With TASK, we obtain for the neutral Al vacancy in aluminum sulfide (Al<sub>2</sub>S<sub>3</sub>) in I4<sub>1</sub>md (40 atoms per supercell) a calculated highest occupied to lowest unoccupied eigenvalue gap of 1.117 eV.

Calculations on the CoTi<sub>2</sub>Ge<sub>2</sub> (100) surface in P4/mbm (6.1-Å-thick slab) with HSE06 yield a WF of 4.25 eV.

With r2SCAN+rVV10, we obtain for the Ni<sub>2</sub>PtF<sub>8</sub> (001) surface in C2/m (8.3-Å-thick slab) (remark: not the ground state) a net spin moment of 0.36 μB per atom.

With HSE06, we obtain for a neutral O vacancy (site 5 of 6) in CuZn2WO6 in P1 (30-atom cell) (remark: doubtful: the result may owe much to the strain of another method's geometry) a calculated maximum gap around the Fermi energy of 1.230 eV and a calculated highest occupied to lowest unoccupied eigenvalue gap of 1.230 eV.

With r2SCAN, we obtain for the PdAu<sub>2</sub>Al<sub>6</sub> (100) surface in Immm (8.5-Å-thick slab) a mean density of states in a window of roughly ±0.2 eV centred on E<sub>F</sub> of 0.420 states/eV per atom.

Calculations on a (110)-oriented surface of aluminum nitride (AlN) in P4<sub>2</sub>/mnm (16.8-Å-thick slab) with MEAM (force field) yield a surface energy σ of 1.64 J/m².

With MACE-MPA-0 (machine-learned potential), we obtain for the neutral Pt vacancy (next to 1 Hf and 11 Pt) in HfPt<sub>8</sub> in I4/mmm (Pt-rich environment, 27 atoms per supercell) a formation enthalpy of 1.48 eV.

With PET-OMat-S (machine-learned potential), we obtain for Ta<sub>4</sub>FePt in P4/mcc a cell volume per atom of 16.8 Å³ per atom.

With PBEsol, we obtain for PtGaGe in F-43m a cell volume per atom of 17.6 Å³ per atom.

Calculations on HfPdZn<sub>4</sub> in P4/mmm with PBEsol yield a lowest ω<sub>opt</sub>(Γ) (< 0 if imaginary) of 77.77 cm^-1.

With r2SCAN, we obtain for the KLi<sub>2</sub>AcBi<sub>2</sub> (11-20) surface in P-3m1 (9.8-Å-thick slab) a calculated minimum direct band gap of 0.953 eV.

With r2SCAN+SOC, we obtain for In replacing Al (14-fold site) in ScTiNi<sub>4</sub>Al<sub>2</sub> in P4/mmm (1/8 substitution) a mean density of states in a window of roughly ±0.4 eV centred on E<sub>F</sub> of 0.637 states/eV per atom.

With HSE06, we obtain for the MoVC<sub>2</sub> (10-10) surface in P-3m1 (7.4-Å-thick slab) (remark: doubtful: it includes the strain energy of another functional's geometry) a surface energy σ of 2.14 J/m².

Calculations on TiCl2 in Cm with r2SCAN+D3(BJ) yield a calculated electronic band gap of 0.91 eV.

Calculations on tysonite-type bismuth trifluoride with r2SCAN yield a cell volume per atom of 12.8 Å³ per atom. In experiments on BiF3 (Fm-3m), the volume is 12.10 Å³/atom (295 K, diffraction).

With r2SCAN, we obtain for a neutral Nb vacancy (next to 2 Ge, 2 Nb, 6 Si and 2 Ti) in Ti4Nb4Si5Ge3 in Pm (32-atom cell) a mean density of states in a window of roughly ±0.4 eV centred on E<sub>F</sub> of 0.557 states/eV per atom.